Computed values

Compound	Symmetry	System	Method	Remark	Result	experimental value
AsP	P2/m	sheet, 1 layer	rVV10	-	ionization energy 5.86 eV	-
FeInB2O6	R-3, No. 148	substitutional zinc on the indium site, on 1 of 4 sublattice sites	HISS	not the ground state	net spin magnetisation per cell 19 Bohr magnetons; max. atomic spin moment ms 4.301 Bohr magnetons	-
cubic NaO3Cl	-	(001) slab, 9.9 Å thin film	r²SCAN	-	ionization energy 6.98 eV	-
ZnCd4Se2Te3	Imm2, No. 44	(010) slab, 6.6 Å thin film	HSE	-	γ_surf 0.29 J/m2	-
SrRaS2	R-3m, No. 166	substitutional arsenic on the sulfur site, on 1 of 14 sublattice sites	GGA-PBEsol	-	net spin magnetisation per cell 0.999 Bohr magnetons; max. atomic spin moment ms 0.308 Bohr magnetons	-
In5NP3As	Cm, No. 8	(010) slab, 4.0 Å thin film	HSE	-	conduction band minimum below the vacuum level 3.45 eV	-
LaIrGe2	Cmcm	(001) surface, 8.7 Å film	r²SCAN	-	average nearest-neighbour interatomic distance 2.638 Å; film thickness t from the outermost nuclear positions 6.755 Å; min. internuclear distance 2.419 Å	-
Ag6La2Ca	P6/mmm, No. 191	neutral silver interstitial, 27-atom supercell	r²SCAN	-	maximum change in position of a host atom 1.350 Å	-
IrCaO3	R-3, No. 148	-	MACE-MPA-0 (machine-learned potential)	-	mean atomic volume 13.0 Å3/atom	IrCaO3 (Cmcm): volume 11.34 Å³/atom (298 K, diffraction)
VTa2O6	P4_2/mnm, No. 136	substitutional titanium on the vanadium site, on 1 of 4 sublattice sites	GGA-PBEsol	not the ground state; doubtful: the moment doesn't fit the electron count, so bands are partly filled on this k-mesh	net spin magnetisation per cell 9.637 Bohr magnetons; max. atomic spin moment ms 1.895 Bohr magnetons	-
Cu4PdYb	F-43m, No. 216	substitutional yttrium on the ytterbium site, on 1 of 4 sublattice sites	r²SCAN	doubtful	lattice parameter a 6.997 Å; ⟨d⟩ from the doped site to its 16 NNs 2.939 Å; ΔV/V (per-atom volumes) 0.333 %	-
LiNaTe	Pnma, No. 62	substitutional bromine on the tellurium site, on 1 of 8 sublattice sites	AM05	doubtful	net spin magnetisation per cell 0.139 Bohr magnetons; max. atomic spin moment ms 0.003 Bohr magnetons	-
In12AgMg3	P4/mmm, No. 123	neutral vacant indium site (site 1 of 5), 32-atom supercell	r²SCAN	-	average outward displacement of the defect's nearest neighbors -0.088 Å; maximum change in position of a host atom 0.221 Å	-
Al2V3C	P4_132, No. 213	substitutional cadmium on the aluminum site, on 1 of 8 sublattice sites	revTPSS	doubtful: it includes the strain energy of another functional's geometry	substitution energy E_sub 1.25 eV	-
MoW3Se2Te6	P3m1, No. 156	neutral helium in an interstitial position, 36-atom cell, μi = μi(pure element)	r2SCAN+rVV10	-	E_form 0.64 eV	-
Sn3TaS8	P2/m, No. 10	neutral vacant sulfur site (site 4 of 4), 24-atom cell, μi = μi(pure element)	r2SCAN+D3(BJ)	-	E_form 2.31 eV	-